## LiCrSSe (space group R3m), (11-20) surface, 3.6 Å film
AM05 results
net magnetic moment: 0.75 μB/atom

## ordered KTa₀.₅Nb₀.₅O₃ (space group No. 123), neutral vacant K site, 30-atom supercell, elemental reference states
SevenNet-l3i5+D3(BJ) (machine-learned potential) results
formation energy: 4.56 eV

## ordered Mg₀.₂₅Zn₀.₇₅O (space group No. 160)
optB88-vdW results
calculated widest gap near the Fermi level: 1.263 eV
calculated gap between filled and empty levels: 1.263 eV
lab value: Mg0.25Zn0.75O (alloy, wurtzite, P63mc): band gap 3.8 eV (film, 300 K, optical absorption)

## Sc₂AsPO₈ (space group No. 119)
r²SCAN results
calculated widest gap near the Fermi level: 4.888 eV
calculated gap between filled and empty levels: 4.888 eV

## K₂PdCl₄ (space group No. 123), neutral vacant K site, 28-atom supercell, elemental reference states
optB86b-vdW results
remark: doubtful: it includes the strain energy of another functional's geometry
formation energy: 4.76 eV

## MoCrS₄ (space group No. 187), neutral vacant S site (next to 3 Cr), 24-atom simulation cell
r²SCAN+rVV10 results
remark: doubtful: the cell isn't fully relaxed
calculated gap between filled and empty levels: 0.000 eV

## Ti₂Pt₂AlAs (space group No. 31), (100) slab, 5.8 Å slab
PBEsol results
remark: doubtful: the cells may differ in a second way, such as a distortion that only some of them made, so their differences needn't come from the stated change
distance between the film's outermost nuclei: 5.049 Å

## RuPd₂NiGe₂ (space group No. 115), (001) slab, 13.0 Å slab
r²SCAN results
density of states within about 0.2 eV of the Fermi level: 0.878 states/eV per atom